Computed values

compound; space group; system; experimental value; functional; average volume per atom [Å3/atom]
monoclinic NbTe2; -; at p = 6 GPa; NbTe2 (C2/m) at ambient pressure: volume 26.20 Å³/atom (diffraction); PBE+D3(BJ); 22.9
ScTiC2; R-3m, No. 166; uniaxial [0001] strain of +1%; -; SevenNet-l3i5 (machine-learned potential); 11.4
B2 AuZn; Pm-3m, No. 221; -; volume 16.23 Å³/atom (diffraction); PBE+D4; 15.6
zinc blende HgS; -; -; volume 25.05 Å³/atom (diffraction); optB88-vdW; 27.3
Ti3Mo3C5; Cm, No. 8; -; -; AM05; 10.8
Pd6GeSi2; P-62m, No. 189; -; -; DFT (r2SCAN); 14.5
ordered In0.5Ga0.5N; P3m1, No. 156; -; -; revTPSS; 13.7
AuNi3In2; P-6m2; -; -; MACE-MPA-0 (machine-learned potential); 17.2
HfZrSe4; R-3m; +3% biaxial strain in the (0001) plane; -; DFT-PBEsol; 22.0
In3Te4; R-3m, No. 166; (0001) in-plane biaxial strain of +1.6%; -; PBE+D3(BJ); 30.6
CdZnHg2Te4; P-42m; +2% uniaxial strain along [001]; -; DFT-PBEsol; 32.9
Al2Cu; P-3m1, No. 164; (0001) in-plane biaxial strain of +2.4%; unstrained Al2Cu (I4/mcm): volume 14.96 Å³/atom (diffraction); CHGNet 0.3.0 (machine-learned potential); 15.2